Simulation summary

InZrTe (space group P4/nmm)
functional: PBEsol
volume per atom: 28.3 Å³/atom

Mg3Pt2Au (space group P4/mmm)
functional: HSE06
volume per atom: 16.2 Å³/atom

Hf3STe3Se2 (space group P1)
functional: rVV10
volume per atom: 28.6 Å³/atom

CGe2Si5 (space group I-42m)
functional: GFN1-xTB (tight binding)
volume per atom: 19.1 Å³/atom

Ba2AuP (space group Fm-3m), +1.5% biaxial strain in the (111) plane
functional: PBEsol
volume per atom: 29.5 Å³/atom

YAlCO (space group R-3m)
functional: r2SCAN
volume per atom: 13.4 Å³/atom

NaPt2Te3 (space group R-3m)
functional: HSE06
volume per atom: 28.4 Å³/atom

LuAgSn (space group P63mc)
functional: PBEsol
volume per atom: 22.1 Å³/atom

TaRu5Si4 (space group P4/mmm)
functional: PET-MAD-S 1.6 (machine-learned potential)
volume per atom: 13.0 Å³/atom

BaSrPb4Te6 (space group C2/m), under uniaxial strain of -3.6% in the [010] direction
functional: PBEsol
volume per atom: 34.9 Å³/atom

MgHgZnCdTe4 (space group Cm)
functional: LDA
volume per atom: 30.9 Å³/atom

TaPd (space group P4/nmm)
functional: r2SCAN
volume per atom: 16.4 Å³/atom

Cu3AsSe4 (space group P-43m), under 0.5 GPa pressure
functional: mBEEF
volume per atom: 21.4 Å³/atom

HfSe2 (space group R-3m), +1.5% biaxial strain parallel to (0001)
functional: HSE06+D3
volume per atom: 26.8 Å³/atom

ZrV5 (space group P2/m)
functional: PET-OMat-S (machine-learned potential)
volume per atom: 15.0 Å³/atom

Ti2AuNi3Al2 (space group P-4m2)
functional: PBEsol
volume per atom: 13.4 Å³/atom

Cs2K2Cd4AsP3 (space group Cm), under 1 GPa pressure
functional: r2SCAN
volume per atom: 29.7 Å³/atom

LaNiRuSn2 (space group I-4m2)
functional: TM
volume per atom: 21.1 Å³/atom

Y2CuAl (space group Fm-3m)
functional: HSE06
volume per atom: 23.0 Å³/atom

HfRu2Ge (space group P4/mmm)
functional: GAM
volume per atom: 15.1 Å³/atom

4H-ZnS (space group P63mc), +1% uniaxial strain along [0001]
functional: PBEsol
volume per atom: 19.3 Å³/atom
measured: unstrained ZnS (4-layer polytype, P63mc): volume = 19.81 Å³/atom (diffraction)

In4PBi3 (space group P-43m)
functional: SG4
volume per atom: 34.3 Å³/atom

W6ZnSi (space group Pm-3)
functional: HSE06
volume per atom: 14.9 Å³/atom

Ta5Ni (space group C2/m)
functional: PET-OMat-S (machine-learned potential)
volume per atom: 17.1 Å³/atom

Ag2Au2Al (space group C2/m)
functional: EAM (force field)
volume per atom: 16.8 Å³/atom

Co4GaAlSn2 (space group Pmmm)
functional: PET-OMat-S (machine-learned potential)
volume per atom: 13.8 Å³/atom

YNi2GeSb (space group Fmm2)
functional: r2SCAN
volume per atom: 17.6 Å³/atom

CaPd2Zn2 (space group I4/mmm)
functional: vdW-DF2
volume per atom: 20.9 Å³/atom

PdNiO2 (space group R-3m)
functional: PBEsol
volume per atom: 10.4 Å³/atom

MgZnZr6O2 (space group Fm-3m)
functional: PBEsol+U
volume per atom: 17.3 Å³/atom

Ti3SO5 (space group P31m)
functional: r2SCAN+D3(BJ)
volume per atom: 13.9 Å³/atom

ZrCoBi (space group F-43m), -1% uniaxial strain along [110]
functional: PET-MAD-S 1.6 (machine-learned potential)
volume per atom: 19.5 Å³/atom